Calculated properties

compound & symmetry & system & functional & remark & calculated smallest direct band-gap energy Eg,dir [eV] & experiment \\
\hline
monoclinic Li₂In₂GeS₆ & Cc, #9 & - & r2SCAN & - & 2.45 & band gap 3.45 eV \\
rock-salt CaTe & - & at the r2SCAN+rVV10 geometry & G₀W₀@PBE & - & 4.13 & - \\
monoclinic Ba₂V₄Te₃O₁₈ & C2/c, #15 & using the r²SCAN-relaxed structure & DD-RSH-CAM with spin-orbit coupling & - & 5.65 & - \\
orthorhombic ZnGeN₂ & Pna2₁, #33 & using the r²SCAN-relaxed structure & G₀W₀@PBE & - & 3.25 & band gap 3.2 eV (powder, diffuse reflectance at room temperature) \\
PdSe & P42/mbc & - & LAK & - & 0.62 & - \\
orthorhombic Li₂Mo₂O₅(SeO₃)₂ & Pmn2₁, #31 & - & B3LYP & - & 4.06 & - \\
orthorhombic Cr₂SiO₄ & Fddd, #70 & - & r2SCAN0 & - & 5.23 & - \\
MgTe2O5 & Pbcn & - & HSE06 & - & 3.40 & - \\
orthorhombic CsSmGeSe₄ & P2₁2₁2₁, #19 & - & optB88-vdW & 4f levels left out & 1.55 & band gap 2.2 eV \\
monoclinic K₃Nb₂AsSe₁₁ & Cc, #9 & at the r2SCAN+rVV10 geometry & r2SCANh & - & 2.02 & - \\
monoclinic Ti₃O₅(OH)₂ & C2/m, #12 & - & rev-vdW-DF2 & - & 3.15 & Ti3O5(OH)2 (layered trititanate, C2/m): band gap 3.65 eV (nanostructure, UV-vis diffuse reflectance) \\
colquiriite LiCaAlF₆ & - & - & PBEsol & - & 7.82 & band gap 12.65 eV (Li2ZrF6 type) \\